Computed values

Task: estimate the PBEsol result for rhombohedral YOF in R-3m (-2.4% biaxial strain in the (0001) plane).
Answer: volume per atom 12 Å3/atom
Experiment gives unstrained YOF (R-3m) a volume of 13.10 Å³/atom (diffraction).

Q: What does SevenNet-l3i5 (machine-learned potential) give for YZrPt4 in F-43m, no. 216 (at 5 GPa)?
A: The volume per atom is 18 Å3/atom.

Task: estimate the SevenNet-0 (machine-learned potential) result for Sr2TiNbO6 in P4/mmm, no. 123.
Answer: volume per atom 13 Å3/atom

Task: estimate the MACE-MPA-0 (machine-learned potential) result for ordered W0.5Mo0.5B2 in P-3m1, no. 164 (+1.2% biaxial strain in the (0001) plane).
Answer: volume per atom 9 Å3/atom

Q: What does LDA give for YScTa2O8 in P2?
A: The volume per atom is 12 Å3/atom.

Q: What does PBEsol give for ZrNb2C3 in P-3m1, no. 164?
A: The volume per atom is 12 Å3/atom.

Task: estimate the PBEsol result for Sr2HfSnO6 in I4/m, no. 87.
Answer: volume per atom 13 Å3/atom

Q: What does LDA give for InGa3P2As2 in Amm2?
A: The volume per atom is 22 Å3/atom.

Q: What does SevenNet-0 (machine-learned potential) give for Pb6OSe5 in C2/m?
A: The volume per atom is 29 Å3/atom.

Task: estimate the PBE result for K3Au3Sb2 in R-3m, no. 166 (+0.75% uniaxial strain along [0001]).
Answer: volume per atom 32 Å3/atom
In the lab, unstrained K3Au3Sb2 (R-3m) shows a volume of 29.83 Å³/atom (diffraction).

Task: estimate the MACE-MPA-0 (machine-learned potential) result for RuNiAl2 in P4/mmm, no. 123 (-0.8% biaxial strain in the (001) plane).
Answer: volume per atom 13 Å3/atom

Q: What does LDA give for MgZnF4 in Cmmm?
A: The volume per atom is 11 Å3/atom.

Task: estimate the PBEsol result for MgLuIn3Tl3 in P-4m2, no. 115.
Answer: volume per atom 25 Å3/atom

Task: estimate the PET-MAD-S 1.6 (machine-learned potential) result for Sc2In3AlN6 in Amm2, no. 38 (+1.5% uniaxial strain along [010]).
Answer: volume per atom 12 Å3/atom

Q: What does PBEsol give for alpha-BiB3O6 in C2?
A: The volume per atom is 12 Å3/atom.
Measurements on it find a volume of 11.13 Å³/atom (diffraction).

Task: estimate the PBE result for NiSi2 in Fm-3m (-2.25% uniaxial strain along [110]).
Answer: volume per atom 13 Å3/atom
When unstrained NiSi2 (Fm-3m) is measured, the volume is 13.17 Å³/atom (diffraction).